{"formula": "In5PAs4", "sg": "No. 82", "case": "-2% biaxial strain parallel to (001)", "xc": "r2SCAN0", "calculated Eg [eV]": 1.47}
{"formula": "GaB3N2P2", "sg": "Pmm2", "xc": "PET-OMAD-S+D3(BJ) (machine-learned potential)", "mean atomic volume [Å³ per atom]": 12.7}
{"formula": "NaMn4V3O12", "sg": "Im-3", "xc": "PBE+U", "largest on-site spin moment [Bohr magnetons]": 3.750}
{"formula": "cadmium metastannate", "sg": "No. 12", "case": "-1.2% biaxial strain parallel to (001)", "xc": "PBEsol", "effective mass of electrons [m_e]": 0.13}
{"formula": "HfTi3N2", "sg": "Pmn21", "case": "+2.4% biaxial strain in the (001) plane, other dimensions held", "xc": "r²SCAN", "density of states N(E) averaged over approximately EF ± 0.4 eV [states/eV per atom]": 0.499, "E(ε) − E(0) [meV/atom]": 21.24, "mean biaxial stress (tension positive) [GPa]": 10.54}
{"formula": "Pb6Sn2Se3Te5", "sg": "No. 38", "xc": "LDA", "calculated Eg [eV]": 0.00}
{"formula": "In4Se3S", "sg": "No. 156", "xc": "LDA", "remark": "doubtful: the gap is so narrow that the bands may be inverted", "hole effective mass (harmonic mean over directions) [m_e]": 0.104}
{"formula": "LiGaS2", "sg": "P21", "case": "+3.6% uniaxial strain along [100]", "xc": "HSE06@PBE", "calculated direct band gap [eV]": 3.349, "measured": "LiGaS2 (Pna21): optical gap 4.02 eV (at 80 K, from a Tauc plot of absorption, on a single crystal)"}